Calculated properties

In experiments on GaN (P63mc), the band gap is 3.34 eV.
Task: estimate the GW (G0W0 from LDA) result for GaN (P-6m2, No. 187).
Answer: calculated smallest direct gap 2.716 eV

Q: What does LDA give for ordered Cd0.75Zn0.25S0.25Se0.75 (R3m, No. 160)?
A: The calculated smallest direct gap is 0.435 eV.

As measured, PbSe0.5Te0.5 (alloy, Fm-3m) has a band gap of 0.3 eV (300 K, optical gap).
Task: estimate the RPBE result for ordered PbSe0.5Te0.5 (R-3m, No. 166).
Answer: calculated smallest direct gap 0.790 eV

Q: What does HSE06@PBE give for MgCd6SeTe6 (Cm, No. 8)?
A: The calculated smallest direct gap is 1.472 eV.